DFT results

With HSE06+D3, we obtain for Cu2AlTeI3 [Cm] a formation energy of -0.4 eV per atom.
Calculations on calcium thorium silicide (CaThSi2) [Pmmn] with r2SCAN+rVV10 yield a formation energy of -0.7 eV per atom.
Calculations on Ra3SiO [Pnma] with r2SCAN+rVV10 yield a formation energy of -1.3 eV per atom.
With r2SCAN+rVV10, we obtain for copper mercury aluminum telluride (CuHg2AlTe4) [I-42m] a formation energy of -0.3 eV per atom.
Calculations on the Sc-Nb compound ScNb9 [P4/mmm] with PBE yield a formation energy of 0.1 eV per atom.
With PBE, we obtain for the Cr-Be compound CrBe [Pm-3m] (ISPIN = 1) a formation energy of 0.2 eV per atom.
Calculations on the Ba-Pt compound BaPt [Pm-3m] with r2SCAN yield a formation energy of -0.8 eV per atom.
Calculations on the Nb-Ga compound Nb5Ga3 [I4/mcm] with PBEsol yield a formation energy of -0.4 eV per atom. In the lab, it shows a formation enthalpy of -0.275 eV per atom (give or take 0.018, by direct synthesis calorimetry).